We ran DFT (r2SCAN) on CeNi₂ (Fd-3m) and found that its net magnetic moment μ is 0.0 Bohr magnetons per atom. When InVCl₃ (R-3) is calculated with r2SCAN+U+rVV10, the net magnetic moment μ is 0.0 Bohr magnetons per atom. We ran DFT (r2SCAN) on Li2ZnGeSe4 (Pc) and found that its net magnetic moment μ is 0.0 Bohr magnetons per atom. When LuHS (P-6m2) is calculated with DFT (r2SCAN), the net magnetic moment μ is 0.0 Bohr magnetons per atom. When HgCr₂O₄ (Fd-3m) is calculated with DFT (PBEsol), the net magnetic moment μ is 0.0 Bohr magnetons per atom. We ran DFT (r2SCAN) on Ni₃Pd (R-3m) and found that its net magnetic moment μ is 0.7 Bohr magnetons per atom. Experimentally, Ni0.75Pd0.25 (alloy, Fm-3m) has a saturation moment per atom of 0.59 μB. When alpha-NaFeO2-type KBiS₂ is calculated with HSEsol, the net magnetic moment μ is 0.0 Bohr magnetons per atom. When Li4HgNiO4 (R-3m) is calculated with DFT (r2SCAN), the net magnetic moment μ is 0.0 Bohr magnetons per atom. When BaAuBO₃ (Cmcm) is calculated with DFT (r2SCAN), the net magnetic moment μ is 0.0 Bohr magnetons per atom. When Na2ZnP2O7 (P42/mnm) is calculated with DFT (r2SCAN), the net magnetic moment μ is 0.0 Bohr magnetons per atom. We ran r2SCAN+rVV10 on Li₃Cr₂TcO₆ (C2/m) and found that its net magnetic moment μ is 0.0 Bohr magnetons per atom. We ran DFT (r2SCAN) on Y2Zr3Si4 (P21/c) and found that its net magnetic moment μ is 0.0 Bohr magnetons per atom.